Task: estimate the r2SCAN result for orthorhombic Si2CN4 in Aea2, no. 41 (under biaxial strain of -0.5% in the (001) plane).
Answer: static permittivity 6

Q: What does r2SCAN give for monoclinic ordered LiGe2Sb2.5As0.5 in Cm, no. 8 (remark: without LO-TO splitting)?
A: The top optical phonon is 442 cm-1.

Q: What does r2SCAN give for B2 FeSi (under biaxial strain of +3% in the (001) plane)?
A: The lowest optical phonon at the zone centre (negative if imaginary) is 299.3 cm⁻¹.

Task: estimate the PBEsol+D3(BJ) result for monoclinic ordered Mg0.25Zn0.5Cd0.25Te0.5Se0.5 in Pm, no. 6.
Answer: energy of formation -0.5 eV/atom

Task: estimate the PBEsol result for monoclinic La2Bi2O4SeS in Pm, no. 6.
Answer: transverse speed of sound in a polycrystal 1.753 km/s and elastic Debye temperature 216.2 K

Task: estimate the TPSS result for monoclinic HfSnO4 in P2/c, no. 13.
Answer: computed smallest direct gap 3.685 eV

Q: What does HSE06 give for rhombohedral LiScSn2O6 in R3, no. 146?
A: The volume is 11 Å³/atom.

Q: What does r2SCAN give for rhombohedral ordered Sn0.6Si0.3Ge0.1 in R3m, no. 160 (under an applied pressure of 6 GPa)?
A: The change in volume is -8.386 %.

Q: What does r2SCAN give for rhombohedral CaLu2SnO6 in R3, no. 146?
A: The mean electron mass is 0.43 m_e.

Task: estimate the HSE06 result for Cu4SnSiS6 in Cm (-3.6% biaxial strain in the (001) plane).
Answer: computed band gap 1.4 eV
In the lab, unstrained Cu2Sn0.5Si0.5S3 (alloy, Cc) shows a band gap of 1.4 eV.

Task: estimate the vdW-DF-C09 result for SrGeSe2 in Cm.
Answer: mean electron mass 0.51 m_e

Q: What does GFN1-xTB (tight binding) give for orthorhombic Pb3CaTe4 in Cmmm, no. 65 (remark: without LO-TO splitting)?
A: The top optical phonon is 190 cm-1.